DFT results

Crystal  Symmetry  Case  measured  Method  Remark  Result
carborundum  #160  substitutional boron on the silicon site (B_Si), doped at 1 in 16, biaxially strained by +2% in the (111) plane  undoped SiC (4H, P63mc): band gap = 3.3 eV (approximate)  DFT-PBEsol  -  theoretical width of the largest electronic gap close to EF 1.022 eV; theoretical energy separation between the highest filled and lowest empty states 0.000 eV
InGa2Al2N5  #160  substitutional oxygen on the nitrogen site (O_N) (next to 3 Al and 1 Ga), 20% O-doped  -  DFT-r2SCAN  doubtful: the result may have an error that comes from the set-up or the analysis  mean dopant-site bond length (CN = 4) 2.139 Å
GaAlB2N4  #156  substitutional oxygen on the nitrogen site (O_N) (next to 1 B), 1 in every 16 substituted  -  SevenNet-0 (machine-learned potential)  -  substitutional energy -1.9 eV
WC-type niobium(III) nitride  -  (11-20) surface plane, t_film = 5.9 Å  -  revPBE  -  density of states N(E) averaged over approximately EF ± 0.2 eV 0.640 states/eV per atom
Si2Ge2H  -  sheet, with F for the outermost H  -  DFT-r2SCAN  -  E_vac − E_CBM 6.7 eV
W3MoS6Se2  #8  atomically thin sheet, layer number N = 1  -  SevenNet-l3i5+D3(BJ) (machine-learned potential)  -  energy of cleavage 0.6 J/m2
columbite titanium(IV) oxide  -  (100) surface plane, t_film = 9.2 Å  TiO2 (Pbcn): band gap = 3.18 eV (powder, nanostructure, valence-loss EELS and UV-VIS diffuse reflectance)  HSE03  -  theoretical energy gap 3.6 eV
TaMoPt4Si6  Pm  neutral Si vacancy (site 1 of 6), 24-atom cell  -  DFT-PBE  -  average outward relaxation of the first-neighbor shell around the defect -0.027 Å; greatest distance moved by any host atom 0.179 Å
YScN2  #123  (110) surface plane, t_film = 11.7 Å  -  PW91  doubtful: it includes the strain energy of another functional's geometry  surface energy per unit area 0.9 J/m2
NiZnInSb  P3m1  (11-20) surface, 4.2 Å film  -  DFT-PBE  -  electron work function 4.3 eV
4H-ZnS  P63mc  In substituting for Zn (site 1 of 2), 1 in 16  -  DFT-PBEsol  -  substitutional energy 2.0 eV
VSn2SSe5  #8  -  -  PET-OMAD-S (machine-learned potential)  doubtful: it includes the strain energy of another functional's geometry  heat of formation -0.4 eV atom⁻¹